First-principles data

Hg2MgSTe2 [I-4m2, tetragonal] ((110)-plane biaxial strain: -0.5%) was studied in B3PW91, where its computed VBM–CBM gap equals 1.26 eV. CrIr4PdRh2 [P-4m2, tetragonal] was studied in PET-OMat-S (machine-learned potential), where its atomic volume equals 14.1 Å3/atom. Mg5Se6Sr [C2/m, monoclinic] was studied in HSE12, where its computed VBM–CBM gap equals 3.38 eV. COV2 [P63/mmc, hexagonal] was studied in PET-MAD-S 1.6 (machine-learned potential), where its c44 equals 89.05 GPa, its Poisson's ratio (Voigt–Reuss–Hill average) equals 0.352, its polycrystalline longitudinal sound velocity equals 7.629 km s⁻¹, its speed of sound (shear waves, polycrystal) equals 3.649 km s⁻¹ and its Debye temperature derived from elastic moduli equals 584.8 K. CrNb3 [P4/mmm, tetragonal] was studied in AM05 (remark: doubtful: it includes the strain energy of another functional's geometry), where its energy difference ΔE with respect to the C2/m phase equals -16.17 meV/atom. Au2HfK2Te4 [C222, orthorhombic] was studied in PET-MAD-S 1.6 (machine-learned potential), where its bulk modulus B0 equals 26 GPa. C4F6 [R-3m, rhombohedral] (at 1.5 gigapascals) was studied in HSE06+D3, where its (V − V0)/V0 equals -11.37 %. TaNO [C2/m] (-0.8% biaxial strain in the (100) plane) was studied in PBEsol, where its atomic volume equals 13.3 Å3/atom. As measured, unstrained TaNO (C2/m) has a volume of 13.51 Å³/atom (diffraction). Mg2O8Sn5Zn [P4mm, tetragonal] was studied in rev-vdW-DF2 (remark: doubtful), where its harmonic average of the effective mass of holes over crystal directions equals 0.886 m0. GaMnNb [P63/mmc, hexagonal] was studied in MACE-MPA-0 (machine-learned potential), where its atomic volume equals 15.2 Å3/atom. Within N12, Al3Lu2P3S3 [Pmm2, orthorhombic] is found to have an E_form of -0.91 eV/atom. Mg2PtSn [Cmc21, orthorhombic] was studied in r2SCAN, where its atomic volume equals 20.0 Å3/atom. TmMn2Sn2 [I4/mmm] was studied in r2SCAN (remark: doubtful), where its E_form equals -0.32 eV/atom. ordered Mg0.25Cd0.75Se0.5Te0.5 [P3m1, trigonal] was studied in PET-OMat-S (machine-learned potential), where its E_form equals -0.64 eV/atom. Within PET-MAD-S 1.6 (machine-learned potential), Ag2BiCl6Na [R3, rhombohedral] (at 6 gigapascals) is found to have an atomic volume of 22.2 Å3/atom. MoPt2Te8V [P2, monoclinic] was studied in PBEsol (remark: doubtful), where its magnetic moment equals 0.05 μB per atom.